[PBEsol] SrMgAu2Si2 (space group P-3m1), on the lattice of SrMgCu2Si2 (remark: without LO-TO splitting): maximum zone-center phonon frequency (no LO-TO splitting) = 359 cm⁻¹
[r2SCAN] CSiTa2 (space group Imm2, No. 44), at the lattice parameters of W2SiC (remark: without LO-TO splitting): maximum zone-center phonon frequency (no LO-TO splitting) = 598 cm⁻¹
[HSEsol] Cu2Sb-type manganese aluminum germanide, pressurized to 20 GPa (remark: without LO-TO splitting): maximum zone-center phonon frequency (no LO-TO splitting) = 425 cm⁻¹
[MACE-MPA-0 (machine-learned potential)] CaF6VZn (space group P312, No. 149), biaxially strained by +2.4% in the (0001) plane (remark: without LO-TO splitting): maximum zone-center phonon frequency (no LO-TO splitting) = 411 cm⁻¹
[HSE06] MnMo4 (space group R-3m, No. 166) (remark: not the ground state; doubtful; without LO-TO splitting): maximum zone-center phonon frequency (no LO-TO splitting) = 256 cm⁻¹
[r2SCAN] Hg2S3TeZn2 (space group Cm, No. 8) (remark: without LO-TO splitting): maximum zone-center phonon frequency (no LO-TO splitting) = 300 cm⁻¹
[PET-MAD-S 1.6 (machine-learned potential)] F6GeKLi (space group P312, No. 149) (remark: without LO-TO splitting): maximum zone-center phonon frequency (no LO-TO splitting) = 606 cm⁻¹
[MACE-MPA-0 (machine-learned potential)] Al5As4Bi3In2 (space group R3m, No. 160), uniaxial strain ε = +0.8% along [1-100] (remark: without LO-TO splitting): maximum zone-center phonon frequency (no LO-TO splitting) = 339 cm⁻¹
[r2SCAN] ScYAuAg (space group F-43m) (remark: without LO-TO splitting): maximum zone-center phonon frequency (no LO-TO splitting) = 185 cm⁻¹
[SevenNet-l3i5 (machine-learned potential)] TiOs2Sn (space group Fm-3m) (remark: without LO-TO splitting): maximum zone-center phonon frequency (no LO-TO splitting) = 226 cm⁻¹
[HSE06] MgRu4Zr (space group F-43m, No. 216) (remark: without LO-TO splitting): maximum zone-center phonon frequency (no LO-TO splitting) = 313 cm⁻¹
[rVV10] InAlO2 (space group Cm) (remark: without LO-TO splitting): maximum zone-center phonon frequency (no LO-TO splitting) = 840 cm⁻¹
[PBEsol] half-Heusler BiCoHf (remark: without LO-TO splitting): maximum zone-center phonon frequency (no LO-TO splitting) = 222 cm⁻¹
[PBEsol] BaS4SrTi (space group P21/m, No. 11) (remark: without LO-TO splitting): maximum zone-center phonon frequency (no LO-TO splitting) = 472 cm⁻¹
[PBEsol] Fe2NiV (space group R-3m, No. 166) (remark: without LO-TO splitting): maximum zone-center phonon frequency (no LO-TO splitting) = 320 cm⁻¹
[PBEsol] Au4GaIn2La2Zn (space group C222, No. 21) (remark: without LO-TO splitting): maximum zone-center phonon frequency (no LO-TO splitting) = 183 cm⁻¹
[PET-OMat-S (machine-learned potential)] GaAlN2 (space group P4/mmm), at 6 GPa (remark: without LO-TO splitting): maximum zone-center phonon frequency (no LO-TO splitting) = 651 cm⁻¹
[MACE-MPA-0 (machine-learned potential)] Heusler Co2HfSn (remark: without LO-TO splitting): maximum zone-center phonon frequency (no LO-TO splitting) = 192 cm⁻¹
[PBEsol] Ga3La2Ni (space group Pmm2, No. 25) (remark: without LO-TO splitting): maximum zone-center phonon frequency (no LO-TO splitting) = 214 cm⁻¹
[PET-OMat-S (machine-learned potential)] Pb3S4Se2Sn3 (space group P3m1, No. 156), uniaxial strain ε = +1% along [0001] (remark: without LO-TO splitting): maximum zone-center phonon frequency (no LO-TO splitting) = 220 cm⁻¹
[r2SCAN] InN5Sc4 (space group Immm, No. 71) (remark: without LO-TO splitting): maximum zone-center phonon frequency (no LO-TO splitting) = 638 cm⁻¹
[r2SCAN] Mg4Se5Zn (space group R3m, No. 160), pressurized to 6 GPa (remark: without LO-TO splitting): maximum zone-center phonon frequency (no LO-TO splitting) = 373 cm⁻¹
[PBEsol] Cu2HgSe2Te2Zr (space group Fmm2, No. 42), biaxially strained by +2% in the (100) plane (remark: without LO-TO splitting): maximum zone-center phonon frequency (no LO-TO splitting) = 247 cm⁻¹
[PBEsol] AlCa2Ir2Si (space group P4mm, No. 99) (remark: without LO-TO splitting): maximum zone-center phonon frequency (no LO-TO splitting) = 355 cm⁻¹
[PBEsol] L12 HfPt3, biaxially strained by -2.25% in the (001) plane (remark: without LO-TO splitting): maximum zone-center phonon frequency (no LO-TO splitting) = 184 cm⁻¹
[SevenNet-0 (machine-learned potential)] AuLiNb (space group Cmme, No. 67), at the lattice parameters of NbAuAg (remark: doubtful: it relaxed to a cell whose proportions differ from the given one's by over 8%; without LO-TO splitting): maximum zone-center phonon frequency (no LO-TO splitting) = 357 cm⁻¹
[PBEsol] Cl6HgNa2Pb (space group R3, No. 146), [1-100] axis strained by +1.5%, remaining dimensions unchanged (remark: without LO-TO splitting): maximum zone-center phonon frequency (no LO-TO splitting) = 235 cm⁻¹
[HSE06] corundum-type Mn2O3 (space group R-3c) (remark: doubtful: the run may have ended in a false, metastable or unconverged electronic or spin state; without LO-TO splitting): maximum zone-center phonon frequency (no LO-TO splitting) = 676 cm⁻¹
[HSE06] GeInTe2 (space group R-3m, No. 166), biaxially strained by +3% in the (0001) plane (remark: without LO-TO splitting): maximum zone-center phonon frequency (no LO-TO splitting) = 141 cm⁻¹
[r2SCAN] AsBi2Sb5Ti4 (space group Amm2, No. 38), biaxially strained by +1.2% in the (010) plane (remark: without LO-TO splitting): maximum zone-center phonon frequency (no LO-TO splitting) = 261 cm⁻¹
[PBEsol] La2MgNPt (space group P4/mmm, No. 123) (remark: without LO-TO splitting): maximum zone-center phonon frequency (no LO-TO splitting) = 614 cm⁻¹
[r2SCAN+rVV10] 2H-molybdenum(IV) telluride (space group P63/mmc, No. 194), pressurized to 2 GPa (remark: without LO-TO splitting): maximum zone-center phonon frequency (no LO-TO splitting) = 297 cm⁻¹ [experiment: MoTe2 (P63/mmc) at ambient pressure: highest zone-centre phonon 290 cm⁻¹ (micro-Raman)]